Computed values

CS2 [P42/mnm], at 4 GPa
functional: rVV10
remark: without LO-TO splitting
maximum zone-center phonon frequency (no LO-TO splitting): 1484 cm⁻¹
experiment: CS2 (Cmce) at ambient pressure: highest zone-centre phonon 1530 cm⁻¹ (ATR infrared)

BiSc5Se4 [Immm], +0.5% biaxial strain parallel to (001)
functional: DFT (PBEsol)
electronic density of states near the Fermi level (within about 0.2 eV): 0.548 states/eV per atom
E(ε) − E(0): 0.503 meV atom⁻¹
half-trace of the in-plane stress tensor (compression negative): 0.719 GPa

AlB2-type CrB2 [P6/mmm]
functional: r2SCAN meta-GGA
electronic density of states near the Fermi level (within about 0.2 eV): 0.393 states/eV per atom
mean Fermi speed: 3.273 10⁵ m/s
spin polarisation near the Fermi level: 68.52 %
max. atomic spin moment m_s: 2.173 μB
experiment: ordered moment 0.5 μB (for Cr, in a cycloidal order, by neutron scattering, on a very thin sample)

AgCu7 [Fm-3m], same cell size and shape as Pd7Ag
functional: GFN1-xTB (tight binding)
Voigt–Reuss–Hill shear modulus: 12.23 GPa
VRH Young's modulus: 33.73 GPa
c11: 58.58 GPa
c12: 40.48 GPa
c44: 14.96 GPa
Poisson's ratio ν_H in the Hill approximation: 0.379

AlRu2Y3 [P4/mmm]
functional: DFT (PBEsol)
lowest zone-center optical phonon frequency (negative if imaginary): 75.91 cm⁻¹

W2Mo2CrN5 [P3m1], -0.75% uniaxial strain along [0001]
functional: DFT (PBEsol)
electronic density of states near the Fermi level (within about 0.2 eV): 0.612 states/eV per atom
E(ε) − E(0): 1.185 meV atom⁻¹
tension-positive uniaxial stress: -5.041 GPa

NaO4U [R-3m], +1.2% biaxial strain parallel to (0001)
functional: r2SCAN meta-GGA
remark: without LO-TO splitting
maximum zone-center phonon frequency (no LO-TO splitting): 765 cm⁻¹

Ti2W5 [C2/m]
functional: r2SCAN meta-GGA
ΔH_f: -0.03 eV per atom